Calculated properties

formula  space group  functional  mean atomic volume of the MLFF-optimized structure [Å^3/atom]  E_f (MLIP energies, MLIP-relaxed geometries) [eV atom⁻¹]  machine-learned force field energy above the hull of competing phases at MLFF-optimised geometries [meV/atom]  measured
Rb₂NiMn₂O₆ (rubidium nickel manganese oxide)  C2/m  the learned potential PET-OMATPES, at its own relaxed structure and not DFT's  13.23  -1.830  16  -
Zr₂MnN (zirconium manganese nitride)  Cmcm  the learned potential PET-OMATPES, at its own relaxed structure and not DFT's  16.05  -1.040  60  -
KCuAlF₆ (potassium copper aluminum fluoride)  P4mm  the learned potential PET-MAD, at its own relaxed structure and not DFT's  13.17  -2.981  44  -
ThFe₅As₃ (thorium iron arsenide)  P2₁/m  the learned potential PET-OMATPES, at its own relaxed structure and not DFT's  15.41  -0.331  112  -
UMoN₂Br₂  Cmcm  the learned potential PET-OMATPES, at its own relaxed structure and not DFT's  22.35  -1.127  171  -
LiMo₃N₂S₄  Cm  the learned potential PET-MAD, at its own relaxed structure and not DFT's  15.69  -0.851  43  -
Li-Zn-Bi compound Li₃Zn₂Bi₂  I4̄2d  the learned potential PET-MAD, at its own relaxed structure and not DFT's  21.46  -0.276  126  -
Rb₂Mn₃Se₂O₈  P321  the learned potential PET-OMATPES, at its own relaxed structure and not DFT's  18.63  -1.484  289  -
Li₃Be₂Ti₂F₁₃ (lithium beryllium titanium fluoride)  P3  the learned potential PET-MAD, at its own relaxed structure and not DFT's  12.09  -3.362  95  -
BaCu₂O₃ (barium copper oxide)  Cmmm  the learned potential PET-MAD, at its own relaxed structure and not DFT's  14.89  -1.474  20  -
ScSn₂F₇ (scandium tin fluoride)  P2₁/c  the learned potential PET-MAD, at its own relaxed structure and not DFT's  16.57  -3.090  62  -
sodium vanadium trioxide (NaVO₃)  R3̄  the learned potential PET-OMATPES, at its own relaxed structure and not DFT's  18.88  -2.375  73  NaVO3 (C2/c): formation enthalpy = -1147.7 kJ/mol (298 K); NaVO3 (Cc): volume = 13.74 Å³/atom (diffraction)